VInF3 (Pm-3m), -2% biaxial strain in the (111) plane
functional: GW (G₀W₀@HSE06)
calculated Eg: 3.0 eV

trigonal Ru2W3NbC3 (P3m1, #156)
functional: revTPSS
DOS within ~0.2 eV of EF: 0.635 states/eV per atom

α-Si3N4 (P31c), +3% biaxial strain in the (11-20) plane
functional: DFT-PBEsol
lowest optical-branch frequency at the BZ center (negative for an imaginary mode): 197.6 cm⁻¹
relative permittivity εr (electronic contribution, averaged over directions): 4.415
n∞ (orientational average): 2.101
lab value: unstrained Si3N4 (phase not stated): electronic permittivity 4; unstrained Si3N4 (α, P31c): refractive index 2.1 (single crystal)

Ni4TiGe3 (Im-3m)
functional: mBEEF
formation energy: -0.3 eV atom⁻¹

trigonal RhPI2 (P3m1, #156)
functional: PBEsol+DMFT
largest long-lived d-shell local moment in the paramagnetic state: 0.000 μB
maximum equal-time d-shell moment: 1.151 μB

trigonal NbTaTi2N4 (P3m1, #156)
functional: DFT-r2SCAN
DOS within ~0.2 eV of EF: 0.362 states/eV per atom

monoclinic Ge4SnSi2C (Pm, #6)
functional: r²SCAN+SOC
formation energy: 0.4 eV atom⁻¹

hexagonal ZnHf2N (P6_3/mmc, #194), pressure: 3 GPa
functional: SCAN+rVV10
cell volume per atom: 15 Å³ per atom

hexagonal GaAuZr (P6_3mc, #186)
functional: DFT-PBEsol
lowest optical-branch frequency at the BZ center (negative for an imaginary mode): 84.58 cm⁻¹
ρab (phonon-limited, 300 K): 36.98 μΩ·cm
phonon contribution to the c-axis resistivity at 300 K: 60.75 μΩ·cm
electron-phonon coupling parameter: 0.237
conduction-electron mean free path at 300 K: 10.84 nm

GaTa2C MAX phase, +2.4% biaxial strain in (0001), no Poisson relaxation
functional: HISS+SOC
DOS within ~0.2 eV of EF: 0.348 states/eV per atom
E_strained − E_unstrained: 23.59 meV/atom
half-trace of the in-plane stress tensor (compression negative): 10.41 GPa

tetragonal IrCrTa2 (P4/mmm, #123), (001)-plane biaxial strain: -1.2%
functional: DFT-HSE06
cell volume per atom: 15 Å³ per atom

MgCd3S3Se (P3m1)
functional: DFT (LDA)
remark: without LO-TO splitting
highest Γ-point phonon frequency: 326 cm⁻¹

tetragonal Zr2Pd (I4/mcm, #140)
functional: BEEF-vdW
cell volume per atom: 21 Å³ per atom
lab value: Zr2Pd (I4/mmm): volume 19.87 Å³/atom (diffraction)

LiSrAs (P4/nmm), on the lattice of LiSrP
functional: DFT-HSE06
mean NN distance: 2.787 angstrom
avg. NN distance at the As site (4 neighbors): 2.635 angstrom

cubic antiperovskite copper palladium nitride
functional: r²SCAN+rVV10
formation energy: 0.0 eV atom⁻¹

orthorhombic AlAuZnCa (Cmc2_1, #36)
functional: HSEsol
calculated Eg: 0.0 eV